AlB$_{2}$N$_{2}$P [I-4m2]
functional: DFT-r2SCAN
cell parameter a: 2.981 Å
lattice parameter c: 12.64 Å

Sr2B2S5 [P1], P substituting for S (site 5 of 5), 1 in 20
functional: DFT-HSE06
cell parameter a: 5.779 Å
unit cell dimension b: 6.041 Å
lattice parameter c: 8.014 Å
average distance from the impurity site to its closest neighbour: 1.843 Å
per-atom volume change ΔV/V$_{0}$: 0.471 %

Ti2Nb2GaC3 [P63/mmc], Zr substituting for Ti, 25% Zr
functional: DFT-r2SCAN
cell parameter a: 3.152 Å
lattice parameter c: 23.79 Å
mean dopant-site bond length (CN = 3): 2.250 Å
per-atom volume change ΔV/V$_{0}$: 2.924 %

2H-MoTe$_{2}$ [P6$_{3}$/mmc], Cu incorporated on the Mo sublattice ($\mathrm{Cu_{Mo}}$), 1 of 8 replaced
functional: r2SCAN+rVV10
cell parameter a: 3.564 Å
lattice parameter c: 14.11 Å
mean dopant-site bond length (CN = 6): 2.719 Å
per-atom volume change ΔV/V$_{0}$: 0.840 %

strontium titanium antimonide SrTiSb$_{2}$ [R-3m]
functional: DFT-r2SCAN
cell parameter a: 4.191 Å
lattice parameter c: 22.44 Å
D$_{calc}$: 5.531 g cm⁻³
average nearest-neighbor distance: 2.960 Å
shortest interatomic contact: 2.847 Å

CsCl-type VRu, Cu incorporated on the vanadium sublattice ($\mathrm{Cu_{V}}$), doped with 12.5% copper
functional: DFT-r2SCAN
cell parameter a: 2.979 Å
mean dopant-site bond length (CN = 8): 2.594 Å
per-atom volume change ΔV/V$_{0}$: -0.772 %

In$_{6}$P$_{5}$Sb [P3m1]
functional: DFT-r2SCAN
cell parameter a: 4.238 Å
lattice parameter c: 20.99 Å

tungsten titanium molybdenum telluride W$_{2}$TiMoTe$_{8}$ [P1]
functional: r2SCAN+rVV10
cell parameter a: 3.573 Å
unit cell dimension b: 6.230 Å
lattice parameter c: 14.51 Å

rubidium thallium sulfide RbTlS [R3m], Ra incorporated on the Rb sublattice ($\mathrm{Ra_{Rb}}$), 1 of 12 replaced
functional: DFT-HSE06
cell parameter a: 4.492 Å
lattice parameter c: 18.66 Å
mean dopant-site bond length (CN = 3): 3.082 Å
per-atom volume change ΔV/V$_{0}$: 3.054 %

Te$_{4}$O$_{9}$ [R-3], Bi incorporated on the Te sublattice ($\mathrm{Bi_{Te}}$) (6-fold site), 1 of 8 replaced
functional: r2SCAN+D3(BJ)
cell parameter a: 9.429 Å
lattice parameter c: 14.42 Å
mean dopant-site bond length (CN = 6): 2.111 Å
per-atom volume change ΔV/V$_{0}$: 1.969 %

zirconium titanium vanadium nitride Zr$_{2}$TiVN$_{4}$ [R3m], Fe incorporated on the vanadium sublattice ($\mathrm{Fe_{V}}$), 1 of 4 replaced
functional: DFT-r2SCAN
remark: doubtful: the cells may be in different spin or electronic states, so their differences needn't come from the stated change
cell parameter a: 3.150 Å
lattice parameter c: 30.08 Å
mean dopant-site bond length (CN = 6): 2.206 Å
per-atom volume change ΔV/V$_{0}$: 2.043 %

stibnite Sb$_{2}$S$_{3}$, Br incorporated on the S sublattice ($\mathrm{Br_{S}}$) (3-fold site), 1 of 24 replaced
functional: r2SCAN+D3(BJ)
cell parameter a: 11.44 Å
unit cell dimension b: 3.900 Å
lattice parameter c: 11.19 Å
mean dopant-site bond length (CN = 3): 2.991 Å
per-atom volume change ΔV/V$_{0}$: 1.488 %

Ga$_{4}$P$_{3}$Sb [R3m]
functional: DFT-r2SCAN
cell parameter a: 3.972 Å
lattice parameter c: 39.05 Å

vysotskite (PdS) [P4$_{2}$/m], Au incorporated on the Pd sublattice ($\mathrm{Au_{Pd}}$) (site 2 of 3), 1 of 16 replaced
functional: DFT-r2SCAN
cell parameter a: 6.498 Å
lattice parameter c: 6.647 Å
mean dopant-site bond length (CN = 4): 2.422 Å
per-atom volume change ΔV/V$_{0}$: 0.901 %

potassium silver fluoride KAgF$_{4}$ [I4/mcm]
functional: DFT-PBEsol
cell parameter a: 5.906 Å
lattice parameter c: 11.51 Å
experiment: a = 5.847, c = 11.553 Å (diffraction)

YScNi2Zn [Imm2]
functional: DFT-r2SCAN
cell parameter a: 4.156 Å
unit cell dimension b: 5.233 Å
lattice parameter c: 7.803 Å
D$_{calc}$: 6.195 g cm⁻³
average nearest-neighbor distance: 2.550 Å
shortest interatomic contact: 2.410 Å